Calculated properties

| compound | symmetry | system | functional | remark | result | lab value |
|---|---|---|---|---|---|---|
| SiPd | No. 119 | - | DFT-PBE | - | volume 16.0 Å^3/atom | SiPd (Pnma): volume = 14.51 Å³/atom (diffraction) |
| TaTiS4 | No. 187 | - | PBE+D3(BJ) | - | mass density 5.323 g/cm³; mean NN distance 2.447 Å; a-axis lattice constant 3.302 Å; c 11.80 Å; average distance from the Ti site to its 6 nearest neighbors 2.426 Å | - |
| TbTe2 | No. 129 | biaxial ε∥ = +1.5%, (001) plane | SevenNet-0 (machine-learned potential) | - | E_strain 2.732 meV atom⁻¹; average in-plane stress (tensile positive) 1.043 GPa | - |
| AlGaAs2 | No. 8 | Cm-ordered, unlike-pair fraction 50% | PBEsol+D3(BJ) | doubtful: it includes the strain energy of another functional's geometry | energy measured from that of the Cm ordering with an unlike-pair fraction of 44% 0.248 meV atom⁻¹ | - |
| VHfTaC3 | P-3m1 | P-3m1 order with 17% unlike pairs | DFT-PBEsol | doubtful: it includes the strain energy of another functional's geometry | energy measured from that of the P-3m1 ordering with an unlike-pair fraction of 33% 14.24 meV atom⁻¹ | - |
| PdAuSn8 | No. 21 | - | WC | - | volume 24.7 Å^3/atom | - |
| Sc2InGaO6 | R3 | +2.4% uniaxial strain along [11-20] | DFT-PBEsol | - | average Poisson strain -0.780 % | - |
| Pt2GeSi | No. 11 | - | DFT (r2SCAN) | - | DOS within ~0.2 eV of EF 0.231 states/eV per atom | - |
| V2W2SSe7 | No. 156 | - | DFT-PBE | doubtful: it includes the strain energy of another functional's geometry | enthalpy of formation -0.65 eV per atom | - |
| Sr2ZrPbO6 | No. 25 | - | SCAN | doubtful: it includes the strain energy of another functional's geometry | enthalpy of formation -2.74 eV per atom | - |
| 1T-TaSe2 | P-3m1 | -2% biaxial strain in the (0001) plane | PBE+D3(BJ) | - | DOS within ~0.2 eV of EF 0.452 states/eV per atom; avg. Fermi velocity vF 6.297 10⁵ m/s; E_strain 9.022 meV atom⁻¹; average in-plane stress (tensile positive) -3.578 GPa | - |
| Cu3AsSe3 | R3c | - | DFT-PBEsol | doubtful: the gap is so narrow that the bands may be inverted | directionally averaged hole effective mass (harmonic mean) 1.136 m_e | - |
| Sr2NiWO6 | Fm-3m | on the lattice of Ba2NiWO6 | mBJ | - | net magnetic moment μ 0.20 Bohr magnetons per atom | - |
| antiperovskite tetramanganese nitride | - | - | PET-OMat-S (machine-learned potential) | without LO-TO splitting | highest phonon wavenumber at q = 0 (without LO–TO splitting) 613 cm^-1 | - |
| GaBP2 | No. 160 | ε_[0001] = +0.5%, uniaxial | DFT-PBEsol | - | average Poisson strain -0.094 % | - |
| CoNiAl2 | No. 123 | - | LAK | - | calculated band gap 0.00 eV | - |
| Cd2SSe | No. 156 | ε_[11-20] = +0.5%, uniaxial | PET-MAD-S 1.6 (machine-learned potential) | - | volume 27.1 Å^3/atom | - |
| Ga8Te3Se3S2 | No. 6 | - | PBE+D3 | - | calculated band gap 0.59 eV | - |
| Ga3NAs2 | No. 119 | - | DFT (r2SCAN) | without LO-TO splitting | highest phonon wavenumber at q = 0 (without LO–TO splitting) 452 cm^-1 | - |
| Zr2TiSiO8 | No. 65 | - | rigid-ion Morse (force field) | - | bulk modulus B 266 GPa | - |
| Sr2HfSnO6 | No. 87 | - | DFT-PBEsol | doubtful | directionally averaged hole effective mass (harmonic mean) 2.012 m_e | - |
| Zn2SeTe | No. 160 | - | PET-OMat-S+D3(BJ) (machine-learned potential) | - | volume 25.4 Å^3/atom | - |
| monoclinic AlGaO3 | - | - | DFT-PBEsol | - | average distance from the Al site to its 6 nearest neighbors 1.929 Å | - |
| InAl2N3 | Cc | +0.75% biaxial strain in the (010) plane | LAK | - | calculated band gap 2.86 eV | - |